DFT results

## Al1 As3 Ga4 N2 (No. 5)
PBEsol+D3(BJ) results
calculated band gap: 0.49 eV

## As2 Ga4 P1 Sb1 (No. 82)
HSE06 hybrid DFT results
calculated band gap: 1.18 eV

## Ga2 Ge1 Se2 Sn1 (No. 8)
HSE06+D3(BJ) results
calculated band gap: 0.00 eV

## wurtzite cadmium sulfide (No. 186)
HSE06 hybrid DFT results
calculated band gap: 2.28 eV
measured: band gap = 2.42 eV

## chalcopyrite CuGaSe2 (I-42d), +1% biaxial strain in the (100) plane, other dimensions held
HISS results
calculated band gap: 1.89 eV
measured: unstrained CuGaSe2 (I-42d): band gap = 1.6 eV

## Mg1 Ni1 Sc2 (No. 123)
HSE03+SOC results
calculated band gap: 0.00 eV

## Ca2Rh (Fm-3m)
DFT-LDA results
calculated band gap: 0.00 eV

## VTa2 (I4/mmm)
DFT (PBEsol) results
calculated band gap: 0.00 eV

## Al1 Ni1 Pd1 Ti1 (No. 216)
DFT-LDA results
calculated band gap: 0.00 eV

## Ag1 Cd1 Cu1 Ge1 Te4 (No. 82)
HSE06 hybrid DFT results
calculated band gap: 0.62 eV

## ilmenite-type zinc metastannate, -1.5% biaxial strain in the (0001) plane
HSE06 hybrid DFT results
calculated band gap: 3.51 eV
measured: unstrained ZnSnO3 (R-3): optical gap = 3.7 eV (at an unstated temperature, by optical absorption)

## Mg2GaPN4 (Pmn21)
M05 results
calculated band gap: 5.26 eV

## Au1 Ga1 Ti1 (No. 216)
TASK results
calculated band gap: 0.90 eV

## Hf2 Mo1 (No. 63), -1% uniaxial strain along [010]
HSE12 results
calculated band gap: 0.00 eV

## F2 Ni1 O2 (No. 2), -1.2% uniaxial strain along [010]
optB86b-vdW results
calculated band gap: 0.78 eV

## C2 N3 Nb4 Ta1 (No. 187)
DFT (PBEsol) results
calculated band gap: 0.00 eV

## Cu2 In1 O4 Y1 (No. 166), 1 + 1 superlattice
evGW@r2SCAN results
calculated band gap: 2.32 eV

## CaZnAg4 (F-43m), on the lattice of CaMgAg4
HSE06 hybrid DFT results
calculated band gap: 0.00 eV

## Sr6Se3TeS2 (C2/m)
HSE06 hybrid DFT results
calculated band gap: 2.96 eV

## sodium hexafluoroarsenate (No. 148)
DFT (PBEsol) results
calculated band gap: 5.09 eV

## CuPt-ordered Ga2PAs, +1% biaxial strain in the (0001) plane
TPSSh results
calculated band gap: 1.61 eV
measured: unstrained Ga2PAs (alloy, F-43m): band gap = 2.0 eV (300 K)

## Al2 Br4 Hg1 Pb1 (No. 12)
HISS+SOC results
calculated band gap: 0.00 eV

## Pd2 Ti3 W1 (No. 65)
HSE12s+SOC results
calculated band gap: 0.00 eV

## Al1 As2 B5 P4 (No. 156)
TASK results
remark: doubtful: so small a gap may close between the k-points
calculated band gap: 0.06 eV